| formula | symmetry | case | functional | remark | highest Γ-point phonon frequency [cm⁻¹] | expt. |
|---|---|---|---|---|---|---|
| Ag1 Co3 | #221 | - | MACE-MPA-0 (machine-learned potential) | without LO-TO splitting | 222 | - |
| Al4 Bi1 P2 Sb1 | #25 | +2.4% strain applied along the [010] axis | PBEsol | without LO-TO splitting | 376 | - |
| Mg1 O8 W2 Zn1 | #3 | (001) in-plane biaxial strain of +3%, no out-of-plane cell relaxation | PBE | without LO-TO splitting | 847 | - |
| LaIn3 | Pm-3m | - | PBEsol | without LO-TO splitting | 147 | - |
| As2 In3 P1 | #44 | - | PET-OMat-S (machine-learned potential) | without LO-TO splitting | 292 | - |
| Pb1 S4 Si1 | #82 | fixed GeSiS₄ cell | PBEsol | without LO-TO splitting | 550 | - |
| ScGaN2 | R-3m | - | PBE | without LO-TO splitting | 619 | - |
| Ti3Mo5 | C2/m | - | PET-MAD-S 1.6 (machine-learned potential) | without LO-TO splitting | 272 | - |
| La1 Na1 O6 Ru2 | #44 | - | MACE-MPA-0 (machine-learned potential) | without LO-TO splitting | 584 | - |
| NaCu3OS | R3m | - | MACE-MPA-0 (machine-learned potential) | without LO-TO splitting | 560 | - |
| WPCl | - | sheet, +2% biaxial strain in its plane | PET-OMAD-S (machine-learned potential) | without LO-TO splitting | 380 | - |
| Al1 Ba1 Ge1 H1 | #156 | - | PBEsol | without LO-TO splitting | 1244 | highest zone-centre phonon = 1250 cm⁻¹ (powder, infrared and inelastic neutron scattering) |
| P3 Sn1 | #166 | +4.5% strain along the [0001] axis, no transverse cell relaxation | PET-OMat-S (machine-learned potential) | without LO-TO splitting | 398 | - |
| ordered PbSe₀.₅Te₀.₅ | #99 | -1% strain applied along the [001] axis | PBEsol | without LO-TO splitting | 97 | - |
| As2 Ga6 P1 Sb3 | #156 | - | r2SCAN | without LO-TO splitting | 349 | - |
| tetragonal LaOBiS₂ | - | +1.5% strain applied along the [110] axis | PBE+D3(BJ) | without LO-TO splitting | 486 | - |